compound; space group; case; observed; method; result
SrAg₄CS; P6̄m2, No. 187; in the unit cell of Na₄SrCS; -; GGA-PBE; calculated band gap 0.00 eV
AlCuAgCo; I4̄m2, No. 119; (001) plane strained biaxially by -1%; -; EAM (force field); "strain-induced change in total energy 1.072 meV per atom; average in-plane stress (tensile positive) -1.209 GPa"
Zr₃Ta₃Sb₂; Pmm2, No. 25; in the unit cell of Ta₃Nb₃Sb₂; -; GGA-PBE; electronic DOS in a window of about ±0.2 eV centered on the Fermi energy 1.153 states/eV per atom
GaInS₂; P6̄m2, No. 187; -; -; GW (G0W0@PBE); calculated E_g (direct) 1.777 eV
GeSi₂; P3m1, No. 156; uniaxial strain ∥ [0001]: +1%; -; GFN1-xTB (tight binding); volume per atom 22.8 Å^3/atom
10H-zinc monosulfide; P6₃mc, No. 186; initial symmetry P63mc; volume 19.76 Å³/atom (10-layer polytype, diffraction); PET-OMat-S (machine-learned potential); volume per atom 20.2 Å^3/atom
Hf2ZrNb2N5; R3m; -; -; PET-OMAD-S (machine-learned potential); frequency of the lowest Γ-point optical mode (negative values denote imaginary frequencies) 85.38 cm^-1
SnSi₂Ge₃; P3m1, No. 156; (0001) plane strained biaxially by -0.5%; -; optB88-vdW; electronic DOS in a window of about ±0.2 eV centered on the Fermi energy 0.041 states/eV per atom